| compound | symmetry | case | functional | remark | atomic volume [Å3/atom] | lab value |
|---|---|---|---|---|---|---|
| tetragonal perovskite barium metatitanate | - | - | PET-OMat-S (machine-learned potential) | - | 13.5 | volume = 12.85 Å³/atom (diffraction) |
| vanadium niobium oxide VNbO<sub>4</sub> | P-4m2 | pressure: 6 GPa | PBEsol | - | 9.5 | - |
| PdCoO<sub>2</sub> delafossite | - | - | PET-OMat-S (machine-learned potential) | - | 10.5 | - |
| ordered Ga<sub>0.25</sub>Al<sub>0.75</sub>Sb<sub>0.5</sub>As<sub>0.5</sub> | R3m | - | PBE+D3 | - | 26.5 | - |
| lithium lanthanum cadmium phosphide LiLaCdP<sub>2</sub> | Pmmm | pressure: 5 GPa | MACE-MPA-0 (machine-learned potential) | - | 18.9 | - |
| AuSbPBr | P3m1 | pressure: 2 GPa | PBE | - | 22.6 | - |
| ordered Sc<sub>0.75</sub>Al<sub>0.25</sub>N | Pm-3m | - | PBE | - | 10.9 | - |
| intermetallic Zr<sub>4</sub>AgCu | C2/m | biaxial ε<sub>∥</sub> = +0.75%, (010) plane | PBEsol | - | 19.8 | - |
| ordered Cd<sub>0.2</sub>Hg<sub>0.8</sub>Se | I-4m2 | - | rev-vdW-DF2 | - | 30.5 | - |
| t-tellurium | - | biaxial ε<sub>∥</sub> = +0.75%, (11-20) plane | PET-MAD-S 1.6+D3(BJ) (machine-learned potential) | - | 35.1 | unstrained Te (P3121): volume = 33.94 Å³/atom (diffraction) |
| ordered Ge<sub>0.625</sub>Si<sub>0.375</sub> | R3m | +2.25% [0001] uniaxial strain | LDA | - | 21.9 | - |
| 2H-Si<sub>0.5</sub>Ge<sub>0.5</sub> | - | pressure: 2 GPa | PET-OMAD-S (machine-learned potential) | - | 20.7 | - |
| NiVTe4 | P21/m | +2.4% uniaxial strain along [010] | MACE-MPA-0 (machine-learned potential) | - | 25.9 | - |
| cobalt chromium oxide Co<sub>2</sub>Cr<sub>2</sub>O<sub>7</sub> | Fdd2 | - | PBE+U | - | 13.1 | - |
| rock-salt CrN | Fm-3m | - | r2SCAN | not the ground state; doubtful | 9.2 | volume = 8.92 Å³/atom (diffraction) |
| niccolite (nickel monoarsenide) | - | pressure: 10 GPa | PBEsol | - | 13.1 | NiAs (P63/mmc) at ambient pressure: volume = 14.07 Å³/atom (diffraction) |
| wurtzite zinc telluride | - | - | LDA | - | 28.0 | volume = 27.59 Å³/atom (diffraction) |
| manganese nickel oxide MnNiO<sub>2</sub> | I4<sub>1</sub>/amd | - | PBE | - | 10.1 | - |
| Si3C | P3m1 | +1.6% biaxial strain in the (0001) plane | SevenNet-0 (machine-learned potential) | doubtful: it relaxed to a cell whose proportions differ from the given one's by over 8% | 14.5 | - |
| In<sub>2</sub>SSe<sub>2</sub> | P-3m1 | - | LDA | - | 23.8 | - |
| intermetallic Eu<sub>2</sub>OsGa<sub>6</sub>Al<sub>2</sub> | P4/mmm | - | PBE+U | - | 20.2 | - |
| TiF (titanium(I) fluoride) | P6<sub>3</sub>/mmc | pressure: 10 GPa | LDA | - | 9.9 | - |
| titanium tin selenide TiSn<sub>3</sub>Se<sub>8</sub> | P2/m | biaxial ε<sub>∥</sub> = +1.5%, (100) plane | PBE+D3(BJ) | - | 24.6 | - |
| ordered In<sub>0.5</sub>Ga<sub>0.5</sub>Se | I222 | biaxial ε<sub>∥</sub> = -2%, (001) plane | PBE | - | 26.1 | - |
| yttrium scandium tantalum oxide YScTa<sub>2</sub>O<sub>8</sub> | P2 | - | SevenNet-l3i5 (machine-learned potential) | - | 12.6 | - |
| LaReSbBi | I4/mmm | - | PBEsol | - | 25.0 | - |
| MgZn2O3 | I-4m2 | -2.4% biaxial strain in the (001) plane | SevenNet-l3i5 (machine-learned potential) | - | 12.2 | - |
| cobalt nickel silicide CoNiSi<sub>2</sub> | Pmm2 | - | PBEsol | - | 11.1 | - |
| B1 magnesium selenide | - | - | PBEsol | - | 20.2 | - |
| CrNbO<sub>4</sub> (chromium orthoniobate) | I-4m2 | biaxial ε<sub>∥</sub> = +1%, (110) plane | PBEsol | - | 11.9 | - |
| lanthanum nickel oxide La<sub>3</sub>NiO<sub>6</sub> | Cmc2<sub>1</sub> | - | PBE+U | - | 15.9 | - |
| InB2N2Sb | P3m1 | at 3 GPa | r2SCAN+D3(BJ) | - | 11.7 | - |